Simulation summary

* GaAs [F-43m], cell parameters taken from GaP: revPBE (remark: without LO-TO splitting) top optical phonon 293 cm-1; vs experiment: unstrained GaAs (F-43m): highest zone-centre phonon = 267.5 cm⁻¹ (zone-centre TO phonon)
* WS3 [P4/nmm]: r²SCAN (remark: without LO-TO splitting) top optical phonon 541 cm-1
* ordered Sc0.5Al0.5N [R-3m], uniaxially strained by +3% along [11-20], zero transverse strain: r²SCAN (remark: without LO-TO splitting) top optical phonon 679 cm-1
* Ge3As4 [P31c]: GGA-PBEsol (remark: without LO-TO splitting) top optical phonon 264 cm-1
* AuAlF4 [Cmmm]: PBE+D3(BJ) (remark: without LO-TO splitting) top optical phonon 615 cm-1
* fluorite-type NiSi2, uniaxial [111] strain of -2%: PET-OMAD-S (machine-learned potential) (remark: without LO-TO splitting) top optical phonon 335 cm-1
* stannite Ag2ZnSnTe4: GGA-PBE (remark: without LO-TO splitting) top optical phonon 201 cm-1
* HgTe [P3221]: PET-OMat-S (machine-learned potential) (remark: without LO-TO splitting) top optical phonon 170 cm-1; vs experiment: HgTe (zinc blende, F-43m): highest zone-centre phonon = 116 cm⁻¹ (film, 1.5 K, resonant Raman scattering)
* WCo2Al [P4/mmm]: LDA (remark: without LO-TO splitting) top optical phonon 367 cm-1
* famatinite Ga0.75Al0.25As, uniaxial [100] strain of +3%: PBEsol+D3 (remark: without LO-TO splitting) top optical phonon 357 cm-1
* Sc2ZnO4 spinel: GGA-PBE (remark: without LO-TO splitting) top optical phonon 603 cm-1
* WPbSi2O8 [Pmmm]: SevenNet-l3i5 (machine-learned potential) (remark: without LO-TO splitting) top optical phonon 847 cm-1
* Li2MnCoP2 [P-4m2], +1% biaxial strain in the (001) plane, other dimensions held: GGA-PBE (remark: without LO-TO splitting) top optical phonon 404 cm-1
* Cd6S5Se [P3m1]: MACE-MPA-0 (machine-learned potential) (remark: without LO-TO splitting) top optical phonon 272 cm-1
* HfTaTi2Si4 [Pmm2]: PET-OMat-S (machine-learned potential) (remark: without LO-TO splitting) top optical phonon 383 cm-1
* SiGe [P3m1], +1% uniaxial strain along [0001]: GGA-PBEsol (remark: without LO-TO splitting) top optical phonon 474 cm-1; vs experiment: Si0.5Ge0.5 (diamond-type random alloy, Fd-3m): highest zone-centre phonon = 490 cm⁻¹ (film, 300 K, Raman scattering)
* ordered In0.5Ga0.5P0.5As0.5 [R3m], under biaxial strain of +0.5% in the (0001) plane: PET-OMat-S (machine-learned potential) (remark: without LO-TO splitting) top optical phonon 302 cm-1
* Hg3SeTe2 [P3m1], on the lattice of Cd3SeTe2: PET-OMAD-S (machine-learned potential) (remark: without LO-TO splitting) top optical phonon 163 cm-1
* Ga2AlAs3 [Imm2]: GFN1-xTB (tight binding) (remark: without LO-TO splitting) top optical phonon 325 cm-1
* InSb [F-43m], on the lattice of GaSb: PBE+D3 (remark: without LO-TO splitting) top optical phonon 217 cm-1; vs experiment: unstrained InSb (zincblende, F-43m): highest zone-centre phonon = 179.6 cm⁻¹ (300 K, polarized micro-Raman)
* ordered Ta0.5Nb0.5As [Imm2], under biaxial strain of -1% in the (001) plane: GGA-PBEsol (remark: without LO-TO splitting) top optical phonon 281 cm-1
* Ga2NbSbO8 [Cm]: r²SCAN (remark: without LO-TO splitting) top optical phonon 924 cm-1
* GaInAsSb [R3m]: LDA (remark: without LO-TO splitting) top optical phonon 250 cm-1
* K2TeO3 [P-3], under biaxial strain of -3% in the (0001) plane: GGA-PBEsol (remark: without LO-TO splitting) top optical phonon 758 cm-1
* InScO3 [P63/mmc]: MACE-MPA-0 (machine-learned potential) (remark: without LO-TO splitting) top optical phonon 567 cm-1
* TlAlPAs [P3m1]: GGA-PBE (remark: without LO-TO splitting) top optical phonon 357 cm-1
* B1 TaC, under biaxial strain of -1.6% in the (001) plane: GGA-PBE (remark: without LO-TO splitting) top optical phonon 593 cm-1
* rutile SnO2, under biaxial strain of +1.5% in the (001) plane: PET-MAD-S 1.6 (machine-learned potential) (remark: without LO-TO splitting) top optical phonon 734 cm-1; vs experiment: unstrained SnO2 (P42/mnm): highest zone-centre phonon = 781 cm⁻¹ (Raman)
* BP [P-6m2], +2% biaxial strain in the (0001) plane, other dimensions held: GFN1-xTB (tight binding) (remark: without LO-TO splitting) top optical phonon 832 cm-1; vs experiment: unstrained BP (zinc blende, F-43m): highest zone-centre phonon = 794 cm⁻¹ (300 K, Raman scattering)
* RuCo2Cu [Cm]: SevenNet-0 (machine-learned potential) (remark: without LO-TO splitting) top optical phonon 258 cm-1
* VB [Fm-3m]: RPBE (remark: without LO-TO splitting) top optical phonon 620 cm-1
* rutile NiF2 [P42/mnm], biaxially strained by +1.6% in the (001) plane, cell otherwise fixed: GGA-PBEsol (remark: without LO-TO splitting) top optical phonon 462 cm-1